Computed values

Within GAM, the (100) surface plane of CsTiSeS<sub>2</sub> [P-1] (16.1 Å thick film) is found to have a theoretical lowest direct band-gap energy E<sub>dir</sub> of 0.935 eV.

Within hybrid DFT (HSE06), the (100) surface plane of Cs<sub>2</sub>AsF<sub>5</sub> [I4mm] (16.5 Å thick film) is found to have a theoretical lowest direct band-gap energy E<sub>dir</sub> of 5.923 eV.

The (11-20) surface of SrPtTeO6 [P312] (5.2 Å film) was studied in hybrid DFT (HSE06), where its theoretical lowest direct band-gap energy E<sub>dir</sub> equals 1.608 eV.

The (010) surface plane of Li<sub>2</sub>TlCl<sub>3</sub> [Immm] (7.7 Å thick film) was studied in hybrid DFT (HSE06), where its theoretical lowest direct band-gap energy E<sub>dir</sub> equals 4.446 eV.

PdTl<sub>2</sub>Cl<sub>6</sub> [Fm-3m] was studied in MGGAC, where its theoretical lowest direct band-gap energy E<sub>dir</sub> equals 1.409 eV.

Within MS-PBEl, Ga<sub>2</sub>BAs<sub>3</sub> [I-4m2] is found to have a theoretical lowest direct band-gap energy E<sub>dir</sub> of 0.860 eV.

Within hybrid DFT (HSE06), the (11-20) surface plane of BeCdZnTe<sub>3</sub> [P3m1] (4.3 Å thick film) is found to have a theoretical lowest direct band-gap energy E<sub>dir</sub> of 3.237 eV.

Within WC, Cu<sub>2</sub>InAlS<sub>4</sub> [I-42m] is found to have a theoretical lowest direct band-gap energy E<sub>dir</sub> of 0.689 eV.

Within hybrid DFT (HSE06), the (110) surface plane of Ca<sub>4</sub>AuSnN<sub>2</sub> [Amm2] (5.7 Å thick film) is found to have a theoretical lowest direct band-gap energy E<sub>dir</sub> of 0.579 eV.

In the lab, bulk LaZnPO (P4/nmm) shows a band gap of 1.5 eV (approximate). Within hybrid DFT (HSE06), the (101) surface plane of LaZnPO [P4/nmm] (3.6 Å thick film) is found to have a theoretical lowest direct band-gap energy E<sub>dir</sub> of 2.635 eV.

A (110) slab of CaCuBi (~9 Å thick) was studied in DFT (r2SCAN) (remark: doubtful: the gap is so narrow that the bands may be crossed or inverted), where its theoretical lowest direct band-gap energy E<sub>dir</sub> equals 0.137 eV.

The (11-20) surface plane of RbScS<sub>2</sub> [R-3m] (9.5 Å thick film) was studied in HISS, where its theoretical lowest direct band-gap energy E<sub>dir</sub> equals 3.230 eV.

When bulk ZnSe (zincblende, F-43m) is measured, the band gap is 2.7 eV (298 K). Within HSEsol, the (100) surface plane of zinc(II) selenide [P4<sub>2</sub>/mnm] (10.3 Å thick film) is found to have a theoretical lowest direct band-gap energy E<sub>dir</sub> of 2.817 eV.

Within hybrid DFT (HSE06), the (010) surface plane of Y<sub>2</sub>ScIn<sub>3</sub>Se<sub>6</sub> [C2/m] (18.0 Å thick film) is found to have a theoretical lowest direct band-gap energy E<sub>dir</sub> of 1.432 eV.

Within sX-LDA, the (100) surface plane of CsPO<sub>2</sub>H<sub>2</sub> [Pnma] (12.7 Å thick film) is found to have a theoretical lowest direct band-gap energy E<sub>dir</sub> of 5.941 eV.

The (11-20) surface plane of Y<sub>3</sub>ScC<sub>2</sub>Se<sub>2</sub> [P3m1] (7.3 Å thick film) was studied in r2SCAN+D3(BJ)-ATM, where its theoretical lowest direct band-gap energy E<sub>dir</sub> equals 1.387 eV.

The (11-20) surface plane of Li<sub>2</sub>BaSrSb<sub>2</sub> [P-3m1] (12.1 Å thick film) was studied in TASK, where its theoretical lowest direct band-gap energy E<sub>dir</sub> equals 2.058 eV.

Within HISS, the (100) surface plane of B<sub>5</sub>As<sub>3</sub>Sb<sub>2</sub> [C2] (11.7 Å thick film) is found to have a theoretical lowest direct band-gap energy E<sub>dir</sub> of 0.859 eV.

The (010) surface of In2TeMoO8 [Cmmm] (10.4 Å film) was studied in hybrid DFT (HSE06) (remark: doubtful: the cell's symmetry or starting geometry may have kept it from a lower structure), where its theoretical lowest direct band-gap energy E<sub>dir</sub> equals 0.622 eV.

Within HISS+SOC, the (010) surface of Pb3Zn2S2Te3 [Cm] (4.1 Å film) is found to have a theoretical lowest direct band-gap energy E<sub>dir</sub> of 1.927 eV.

When AgCd2GaSe4 (Pmn21) is measured, the band gap is 1.7 eV (293 K, optical absorption edge). AgCd<sub>2</sub>GaSe<sub>4</sub> [Cm] was studied in DFT (r2SCAN) (remark: doubtful: the gap is so narrow that the bands may be crossed or inverted), where its theoretical lowest direct band-gap energy E<sub>dir</sub> equals 0.125 eV.

The (110) surface of HgZnSSe [P2221] (16.3 Å film) was studied in HISS, where its theoretical lowest direct band-gap energy E<sub>dir</sub> equals 2.112 eV.

The (110) surface plane of SnMoO<sub>4</sub> [I4<sub>1</sub>md] (4.7 Å thick film) was studied in hybrid DFT (HSE06) (remark: not the ground state), where its theoretical lowest direct band-gap energy E<sub>dir</sub> equals 3.885 eV and its largest atomic spin magnetic moment equals 0.000 μB.

A sheet of WMoS3Se [P2/m] (1 layer) was studied in rVV10, where its theoretical lowest direct band-gap energy E<sub>dir</sub> equals 1.554 eV.

Within HSE06+D3(BJ), a 2D slab of Hf<sub>2</sub>Sn<sub>3</sub>S<sub>9</sub>Se [Cm] (2 monolayers) is found to have a theoretical lowest direct band-gap energy E<sub>dir</sub> of 2.152 eV.

Within WC, the (010) surface plane of Ba<sub>2</sub>PtAs<sub>2</sub> [C2/m] (4.3 Å thick film) is found to have a theoretical lowest direct band-gap energy E<sub>dir</sub> of 0.471 eV.

Be<sub>2</sub>HgZnS<sub>4</sub> [Cm] was studied in DFT (PBEsol), where its theoretical lowest direct band-gap energy E<sub>dir</sub> equals 1.716 eV.

The (100) surface plane of YAuO [P4/nmm] (3.8 Å thick film) was studied in HISS+SOC, where its theoretical lowest direct band-gap energy E<sub>dir</sub> equals 2.734 eV.

Within DFT (PBEsol), CsPdBr<sub>3</sub> [C2/c] is found to have a theoretical lowest direct band-gap energy E<sub>dir</sub> of 0.948 eV.

Within DFT (r2SCAN), the (11-20) surface plane of Cd<sub>4</sub>ZnSe<sub>5</sub> [R3m] (4.2 Å thick film) is found to have a theoretical lowest direct band-gap energy E<sub>dir</sub> of 2.366 eV.

K<sub>2</sub>CdO<sub>2</sub> [Pbcn] was studied in DFT (LDA), where its theoretical lowest direct band-gap energy E<sub>dir</sub> equals 1.534 eV.

Within hybrid DFT (HSE06), CdZn2S3 [Imm2] is found to have a theoretical lowest direct band-gap energy E<sub>dir</sub> of 2.727 eV.